Calculated properties

Compound; Space group; Case; Method; Remark; Result; lab value
fluorite CaF2; -; -; GGA-PBE; -; "a 5.511 Å; ρ_calc 3.098 g/cm³; ⟨dNN⟩ 2.386 Å"; a = 5.464 Å (298 K), density 3.2 g/cm³ (fluorite, colorless)
Ca2Au2Pb; P4/mbm, No. 127; +1% uniaxial strain along [110]; r²SCAN; -; "a 8.049 Å; unit-cell edge length c 3.880 Å; ρ_calc 9.002 g/cm³; ⟨dNN⟩ 2.965 Å; shortest Au–neighbor distance in the first coordination shell 2.794 Å; largest Au–ligand distance in the first coordination shell 3.201 Å"; unstrained Ca2Au2Pb (P4/mbm): a = 8.038, c = 3.825 Å (293 K, diffraction)
ScCuMn3O8; P63mc; -; PBE+U; -; "a 5.888 Å; unit-cell edge length c 9.518 Å"; -
ZrTi2N3; P-3m1, No. 164; +0.75% uniaxial strain along [0001]; GGA-PBE; -; "a 3.085 Å; unit-cell edge length c 7.623 Å; ρ_calc 6.054 g/cm³; ⟨dNN⟩ 2.169 Å; shortest N–neighbor distance in the first coordination shell 2.150 Å; largest N–ligand distance in the first coordination shell 2.263 Å"; -
InBr; Cmcm, No. 63; +2% uniaxial strain along [100]; rev-vdW-DF2; -; "a 4.600 Å; b lattice parameter 12.31 Å; unit-cell edge length c 4.568 Å; ρ_calc 4.998 g/cm³; ⟨dNN⟩ 3.026 Å; shortest In–neighbor distance in the first coordination shell 3.026 Å"; "InBr (Cmcm): a = 4.46, b = 12.39, c = 4.73 Å (diffraction, on the paper's own axes); unstrained InBr (orthorhombic, Cmcm): density 4.96 g/cm³ (298 K)"
InAl5; P2/m, No. 10; -1.2% uniaxial strain along [001]; GGA-PBE; -; "a 5.153 Å; b lattice parameter 2.981 Å; unit-cell edge length c 7.117 Å; ρ_calc 3.793 g/cm³; ⟨dNN⟩ 2.851 Å; shortest In–neighbor distance in the first coordination shell 2.977 Å"; -
Ge2SbGaTe5; P3m1, No. 156; -2% biaxial strain in the (0001) plane; rev-vdW-DF2; -; "a 4.110 Å; unit-cell edge length c 17.07 Å; ρ_calc 6.479 g/cm³; ⟨dNN⟩ 2.904 Å; shortest Sb–neighbor distance in the first coordination shell 2.987 Å; largest Sb–ligand distance in the first coordination shell 3.168 Å"; -
KHg; P-1; -; GGA-PBEsol; -; "a 6.555 Å; b lattice parameter 6.689 Å; unit-cell edge length c 6.988 Å; ρ_calc 5.554 g/cm³; ⟨dNN⟩ 3.241 Å; shortest K–neighbor distance in the first coordination shell 3.476 Å"; a = 6.59, b = 6.76, c = 7.06 Å (X-ray diffraction, on the paper's own axes), density 5.47 g/cm³ (KHg type, triclinic)
ZrTaC2; P4/mmm, No. 123; -; r²SCAN; -; "a 3.241 Å; unit-cell edge length c 4.571 Å; ρ_calc 10.25 g/cm³; ⟨dNN⟩ 2.285 Å"; -
Ti3Nb2WN6; Cmmm, No. 65; -; GGA-PBEsol; -; "a 4.280 Å; b lattice parameter 12.87 Å; unit-cell edge length c 4.286 Å; ρ_calc 8.405 g/cm³; ⟨dNN⟩ 2.136 Å"; -
Hf2Zr2CN2; R3m, No. 160; -; GGA-PBEsol; -; "a 3.216 Å; unit-cell edge length c 31.74 Å; ρ_calc 10.16 g/cm³; ⟨dNN⟩ 2.252 Å; shortest N–neighbor distance in the first coordination shell 2.233 Å; largest N–ligand distance in the first coordination shell 2.315 Å"; -
CrTaO4; I4_1md, No. 109; spins alternating (001) planes; GGA-PBEsol; -; "a 6.578 Å; unit-cell edge length c 5.956 Å; ρ_calc 7.652 g/cm³; ⟨dNN⟩ 1.943 Å"; -
ordered NiGe0.25Si0.75; P2_1, No. 4; -3% biaxial strain in the (001) plane; GGA-PBEsol; -; "a 5.049 Å; b lattice parameter 5.428 Å; unit-cell edge length c 6.986 Å; ρ_calc 6.794 g/cm³; ⟨dNN⟩ 2.273 Å; shortest Si–neighbor distance in the first coordination shell 2.251 Å"; -
Cr7MoN8; Cm, No. 8; -; GGA-PBE; doubtful; "a 9.499 Å; b lattice parameter 5.488 Å; unit-cell edge length c 5.181 Å; ρ_calc 7.032 g/cm³; ⟨dNN⟩ 1.987 Å; β (conventional cell) 90.06 °"; -
OsSbS; P2_1/c, No. 14; +3% uniaxial strain along [100]; GGA-PBEsol; -; "a 6.398 Å; b lattice parameter 6.094 Å; unit-cell edge length c 6.227 Å; ρ_calc 10.21 g/cm³; ⟨dNN⟩ 2.443 Å; shortest Os–neighbor distance in the first coordination shell 2.348 Å"; unstrained OsSbS (arsenopyrite type, P21/c): density 10.35 g/cm³ (298 K, X-ray density)
Si2N2O; Cmc21; +1% uniaxial strain along [001]; GGA-PBE; -; "a 8.953 Å; b lattice parameter 5.543 Å; unit-cell edge length c 4.945 Å; ρ_calc 2.712 g/cm³; ⟨dNN⟩ 1.679 Å; shortest O–neighbor distance in the first coordination shell 1.639 Å"; "Si2N2O (Cmc21): a = 8.891, b = 5.478, c = 4.83 Å (diffraction, on the paper's own axes); unstrained Si2N2O (sinoite, Cmc21): density 2.84 g/cm³ (calculated density)"
HoFe6Al6; Immm, No. 71; -; GGA-PBE; -; "a 4.983 Å; b lattice parameter 8.492 Å; unit-cell edge length c 8.621 Å"; -
TlCrF5; Pmn21; -; PBE+U; -; "a 8.515 Å; b lattice parameter 7.862 Å; unit-cell edge length c 6.872 Å"; -
AgCu5Sn2; Pm, No. 6; +2% biaxial strain in the (100) plane; GGA-PBEsol; -; "a 7.173 Å; b lattice parameter 4.389 Å; unit-cell edge length c 7.627 Å; ρ_calc 9.259 g/cm³; ⟨dNN⟩ 2.621 Å; shortest Sn–neighbor distance in the first coordination shell 2.653 Å"; -
ordered GeS0.25Se0.5Te0.25; Pm, No. 6; -2% biaxial strain in the (001) plane; rev-vdW-DF2; -; "a 4.374 Å; b lattice parameter 3.841 Å; unit-cell edge length c 11.21 Å; ρ_calc 5.364 g/cm³; ⟨dNN⟩ 2.549 Å; shortest Ge–neighbor distance in the first coordination shell 2.407 Å"; -
ScInO3; R3c, No. 161; at 9 GPa; GGA-PBEsol; -; "a 5.348 Å; unit-cell edge length c 14.09 Å; ρ_calc 5.933 g/cm³; ⟨dNN⟩ 2.043 Å; shortest Sc–neighbor distance in the first coordination shell 2.030 Å; largest Sc–ligand distance in the first coordination shell 2.158 Å"; -
GaAl2BAs4; Cm, No. 8; at 2 GPa; GGA-PBE; -; "a 27.00 Å; b lattice parameter 3.771 Å; unit-cell edge length c 6.561 Å; ρ_calc 4.322 g/cm³; ⟨dNN⟩ 2.300 Å; shortest Ga–neighbor distance in the first coordination shell 2.390 Å"; -
CaPbSn2O6; Amm2, No. 38; at 4 GPa; GGA-PBE; -; "a 4.127 Å; b lattice parameter 8.018 Å; unit-cell edge length c 8.018 Å; ρ_calc 7.268 g/cm³; ⟨dNN⟩ 2.148 Å; shortest Pb–neighbor distance in the first coordination shell 2.503 Å"; -
ordered Ge2.5Si0.5N4; Pm, No. 6; -; GGA-PBEsol; -; "a 7.973 Å; b lattice parameter 3.054 Å; unit-cell edge length c 7.989 Å; ρ_calc 4.955 g/cm³; ⟨dNN⟩ 1.807 Å; β (conventional cell) 119.9 °"; -